Simulation summary

Formula; Space group; Case; Functional; Remark; Result; measured
monoclinic LaO3Sc; C2/m; -; DFT (PBEsol); -; effective mass of electrons 1.02 m0; -
GaAl6BAs8; P-42m; -; PET-OMAD-S (machine-learned potential); without LO-TO splitting; highest phonon wavenumber at q = 0 (without LO–TO splitting) 536 1/cm; -
cubic AlLaO3; Pm-3m; (111) in-plane biaxial strain of +1%; HSE06@PBE; -; calculated E_gap 5.11 eV; unstrained AlLaO3 (R-3c): band gap = 5.6 eV (single crystal, optical measurement)
rocksalt ClLi; -; (111) in-plane biaxial strain of +3%; DFT (PBE); -; volume 18.0 Å^3/atom; unstrained ClLi (Fm-3m): volume = 17.00 Å³/atom (diffraction)
alpha-AlNaO2; -; biaxially strained by +2.4% in the (0001) plane, cell otherwise fixed; DFT (PBE); without LO-TO splitting; highest phonon wavenumber at q = 0 (without LO–TO splitting) 620 1/cm; -
rhombohedral ordered Na0.75Li0.25I; R-3m; -; PET-MAD-S 1.6 (machine-learned potential); -; C44 13.05 GPa; -
tetragonal AlO6Pb2Ta; P4/mmm; -; DFT (PBEsol); -; "mass density 9.814 g/cc; average distance from each atom to its closest neighbor 2.082 Å; lattice parameter a 3.944 Å; c-axis length 7.814 Å; average nearest-neighbor distance at the 12-coordinate Pb site 2.788 Å"; -
LiMnAs; P4/nmm; +1% biaxial strain in the (001) plane; DFT (PBEsol); -; magnetization M 0.00 μ_B/atom; -